1. BaGe₂P₂ (space group I4/mmm): PET-MAD-S 1.6 (machine-learned potential) bulk modulus 42 GPa
2. ordered Mg₀.₇₅Zn₀.₂₅O (space group Pm3̄m): CHGNet 0.3.0 (machine-learned potential) bulk modulus 133 GPa
3. Al₂In₂N₅Y (space group Cm): DFT-PBE minimum distance from Al to its nearest neighbors 1.897 Å, longest center-to-vertex distance in the Al coordination polyhedron 1.987 Å
4. FeNiSiV (space group I4̄m2): PET-OMat-S (machine-learned potential) E_f -0.37 eV atom⁻¹
5. cubic perovskite O₃PbZr: DFT (LDA) atomic volume 13.9 Å^3/atom; vs measured: O3PbZr (Pbam): volume = 14.25 Å³/atom (300 K, diffraction)
6. tetragonal S₂Si (space group I4̄2d), biaxially strained by +1.6% in the (001) plane, cell otherwise fixed: PET-OMAD-S (machine-learned potential) (remark: without LO-TO splitting) maximum zone-center phonon frequency (no LO-TO splitting) 532 cm-1; vs measured: unstrained S2Si (bulk chain structure of edge-sharing tetrahedra, Ibam): highest zone-centre phonon = 630 cm⁻¹ (Raman)
7. ordered GaP₀.₅As₀.₅ (space group P4̄m2), at the lattice parameters of In₂PAs: PET-OMat-S (machine-learned potential) Hill-averaged shear modulus GH 30.13 GPa, E_VRH 57.20 GPa, elastic stiffness constant C11 58.50 GPa, elastic stiffness constant C12 -5.79 GPa, elastic stiffness constant C13 -0.75 GPa, elastic stiffness constant C33 53.36 GPa
8. AsB₃NP (space group P3m1): DFT-PBEsol E_f -0.08 eV atom⁻¹
9. AgCu₂Ni₃Sn₂ (space group Pmm2), (001) in-plane biaxial strain of +1.2%: DFT-PBE longest center-to-vertex distance in the Cu coordination polyhedron 3.111 Å, strain along the (001) plane normal -1.456 %
10. Cd4Rh2HgSi (space group R3m): DFT-PBEsol (remark: doubtful: it includes the strain energy of another functional's geometry) E_f -0.04 eV atom⁻¹
11. CIn₂OTi₄ (space group P3̄m1), (0001) in-plane biaxial strain of -0.5%: MACE-MPA-0 (machine-learned potential) E_strain 0.571 meV per atom, mean biaxial stress (tension positive) -1.190 GPa
12. BiGeInTe₄ (space group I4̄m2): DFT-PBEsol calculated band-gap energy 0.00 eV
13. AuLi₃ (space group Fm3̄m): PET-OMat-S (machine-learned potential) bulk modulus 35 GPa
14. monoclinic O₂Zr (space group P2₁/c): HSE06@PBE calculated band-gap energy 5.63 eV; vs measured: band gap = 5.3 eV
15. C₂VZr (space group C2/m): PET-OMat-S (machine-learned potential) (remark: without LO-TO splitting) maximum zone-center phonon frequency (no LO-TO splitting) 723 cm-1
16. GaInO₃ (space group R3c), (112̄0) in-plane biaxial strain of -1.5%: DFT-PBE atomic volume 11.3 Å^3/atom; vs measured: unstrained GaInO3 (P63/mmc): volume = 11.42 Å³/atom (diffraction)
17. CdTe (space group P6₄22): DFT-PBEsol (remark: doubtful) atomic volume 30.4 Å^3/atom; vs measured: CdTe (F-43m): volume = 34.01 Å³/atom (diffraction)
18. Ge₂N₄Si (space group Pm), -2% uniaxial strain parallel to [010]: DFT-HSE06 calculated band-gap energy 4.78 eV
19. orthorhombic perovskite CoLuO₃: PBE+U E_f -2.70 eV atom⁻¹
20. LaLiO₈W₂ (space group I4̄), (001) in-plane biaxial strain of -3%: PET-OMAD-S (machine-learned potential) atomic volume 13.0 Å^3/atom
21. Al₃Co₃TiW (space group P4̄m2): DFT-PBEsol density ρ 7.883 g/cm3, average nearest-neighbor distance 2.565 Å, unit-cell parameter a 3.627 Å, c 7.839 Å, mean distance between the tungsten site and the 12 closest atoms 2.649 Å
22. S₆Sn₂V (space group P3̄m1): PBE+D3(BJ) unit-cell parameter a 3.548 Å, c 16.96 Å, density ρ 4.317 g/cm3, average nearest-neighbor distance 2.509 Å
23. AlB3N4 (space group Imm2), at 1.5 GPa: PBE+D4 (remark: doubtful) hole effective mass (harmonic mean over directions) 1.132 mₑ
24. NbSSe, two-dimensional crystal: DFT-PBE (remark: doubtful) E_vac − EF 5.98 eV